{"compound": "Sr2SnS4 (strontium tin sulfide)", "space_group": "Ama2", "method": "HSE06", "calculated minimum vertical gap between the valence and conduction bands [eV]": 3.62}
{"compound": "RbWF7 (rubidium tungsten fluoride)", "space_group": "R3m", "method": "HSE06", "calculated minimum vertical gap between the valence and conduction bands [eV]": 6.55, "ρ_calc [g/cc]": 3.32, "formation energy with respect to competing phases [meV atom⁻¹]": -98}
{"compound": "PaO2Br", "space_group": "Cmcm", "method": "HSE06", "calculated minimum vertical gap between the valence and conduction bands [eV]": 3.89}
{"compound": "MnAs2Se2S2", "space_group": "C2/c", "method": "r2SCAN+rVV10", "calculated minimum vertical gap between the valence and conduction bands [eV]": 1.27}
{"compound": "Tl2Ag2ZrTe4", "space_group": "C222", "method": "HSE06", "calculated minimum vertical gap between the valence and conduction bands [eV]": 1.83}
{"compound": "Na2Sr(OH)2S·6H2O", "space_group": "Cm", "method": "r2SCAN+rVV10", "calculated minimum vertical gap between the valence and conduction bands [eV]": 3.14}
{"compound": "hexagonal LiIO3", "method": "HSE06", "calculated minimum vertical gap between the valence and conduction bands [eV]": 5.27}
{"compound": "Li7Co3O10 (lithium cobalt oxide)", "space_group": "C2/m", "method": "r2SCAN+U", "calculated minimum vertical gap between the valence and conduction bands [eV]": 1.04}
{"compound": "beta-ReCl4", "space_group": "P2/c", "method": "r2SCAN", "calculated minimum vertical gap between the valence and conduction bands [eV]": 1.40}
{"compound": "NbO2I", "space_group": "Pnma", "method": "HSE06", "calculated minimum vertical gap between the valence and conduction bands [eV]": 1.98}
{"compound": "RbAu3S2 (rubidium gold sulfide)", "space_group": "P-3m1", "method": "HSE06", "calculated minimum vertical gap between the valence and conduction bands [eV]": 3.02}
{"compound": "KLuTe2", "space_group": "R-3m", "method": "HSE06", "calculated minimum vertical gap between the valence and conduction bands [eV]": 3.16}
{"compound": "B-type Sc2O3", "space_group": "C2/m", "method": "HSE06", "calculated minimum vertical gap between the valence and conduction bands [eV]": 5.52, "lab value": "Sc2O3 (bixbyite, Ia-3): band gap 6.3 eV"}
{"compound": "cubic ZrO2", "space_group": "Fm-3m", "method": "PBE", "calculated minimum vertical gap between the valence and conduction bands [eV]": 3.75, "lab value": "ZrO2 (monoclinic, P21/c): smallest direct gap 5.3 eV (electron energy loss spectroscopy)"}
{"compound": "AlSrSiN3", "space_group": "P21", "method": "HSE06", "calculated minimum vertical gap between the valence and conduction bands [eV]": 4.75}
{"compound": "α-NaNH2", "space_group": "Fddd", "method": "HSE06", "calculated minimum vertical gap between the valence and conduction bands [eV]": 3.32}